| formula | symmetry | case | functional | remark | result | lab value |
|---|---|---|---|---|---|---|
| GaIn5P6(100) surface | C2 | film thickness 12.3 Å | DFT (PBEsol) | - | ionization energy 5.18 eV | - |
| 1T-PdSe2 | P-3m1 | - | BEEF-vdW | doubtful: it includes the strain energy of another functional's geometry | formation energy from the elements -0.20 eV per atom | - |
| Ag2BaS4V(010) surface | I222 | film thickness 10.5 Å | PBEsol+DMFT | - | largest long-lived d-shell local moment in the paramagnetic state 1.994 μ_B; largest instantaneous d-shell magnetic moment 2.357 μ_B | - |
| gallium arsenide | P42/mnm | - | HSE06 hybrid DFT | - | average volume per atom 24.2 Å³/atom | GaAs (F-43m): volume = 22.59 Å³/atom (diffraction) |
| LaAl | Cmcm | Sn substituting for Al (10-fold site), 1 in 16 | vdW-DF3-opt1 | doubtful: it includes the strain energy of another functional's geometry | substitution energy -0.53 eV | - |
| F6Na2Nb | P42/mnm | Sn_Nb, 1 of 4 replaced | HSE06 hybrid DFT | doubtful: it includes the strain energy of another functional's geometry | substitution energy 1.85 eV | - |
| CSiV3 | Pnma | - | HSE06 hybrid DFT | - | calculated E_g 0.00 eV | - |
| AlGaNP | Pmc21 | C_N, 1 of 8 replaced | HSE06 hybrid DFT | doubtful: it includes the strain energy of another functional's geometry | substitution energy 2.89 eV | - |
| PtPd3Au2 | P4/mmm | neutral Pd-on-Au antisite, 24-atom cell | HSE12s | - | mean density of states in a window of roughly ±0.4 eV centred on E_F 0.795 states/eV per atom | - |
| TaTi(100) surface | P4/nmm | film thickness 14.7 Å | SevenNet-l3i5 (machine-learned potential) | - | E_surf 1.79 J/m² | - |
| Sr3AgIn | Cmcm | - | r2SCAN+D3(BJ)-ATM | - | formation energy from the elements -0.31 eV per atom | - |
| Al3Co2Hf3Rh(10-10) surface | P-62m | film thickness 5.9 Å | DFT-LDA | doubtful | mean density of states in a window of roughly ±0.2 eV centred on E_F 0.967 states/eV per atom | - |
| Mn2Si2Y(100) surface | I4/mmm | film thickness 5.8 Å | vdW-DF-C09 | - | net magnetic moment μ 0.78 μB/atom | - |
| beta-diniobium carbide(10-10) surface | - | film thickness 20.2 Å | r2SCAN+SOC | - | work function 3.52 eV | - |
| BaO9Si4 | P-6c2 | Ru_Si (4-fold site), 1 of 8 replaced | HSE06 hybrid DFT | - | substitution energy 7.16 eV | - |
| Al3Pd7(110) surface | C2/m | film thickness 15.4 Å | HSE06 hybrid DFT | - | mean density of states in a window of roughly ±0.2 eV centred on E_F 0.261 states/eV per atom | - |
| BGaNP | C2/m | free-standing 2D crystal, 5-layer stack | HSE06+D3 | - | electron affinity 3.72 eV | - |
| MoN2Zn(11-20) surface | P63/mmc | film thickness 5.8 Å | HSE06 hybrid DFT | - | calculated E_g 0.80 eV | - |
| MgNi4Zn | F-43m | Ag substituting for Zn, 1 in 4 | DFT-LDA | doubtful: it includes the strain energy of another functional's geometry | substitution energy 0.45 eV | - |
| Hf5TaC6 | - | (010) film, about 15 Å thick ({110} on the underlying cubic axes) | HISS | - | work function 3.31 eV | - |
| GeHgRb2Se4 | - | (001)-cut slab, ca. 14 Å thick, in the ordered crystal's own setting, outermost Se sites occupied by S | DFT (PBEsol) | - | work function 5.22 eV | - |
| pyrite-type GeN2 | Pa-3 | Cd substituting for Ge, 1 in 8 | HSE06 hybrid DFT | - | calculated width of the largest electronic gap close to E_F 2.429 eV; calculated energy gap between occupied and unoccupied states 0.000 eV | - |
| C2N2NbTi3(11-20) surface | R3m | film thickness 4.6 Å | r2SCAN+rVV10 | - | work function 3.67 eV | - |
| Al2In4P5Sb | P1 | As_P (site 5 of 5), 1 of 10 replaced | HSE06 hybrid DFT | - | calculated width of the largest electronic gap close to E_F 1.248 eV; calculated energy gap between occupied and unoccupied states 1.248 eV | - |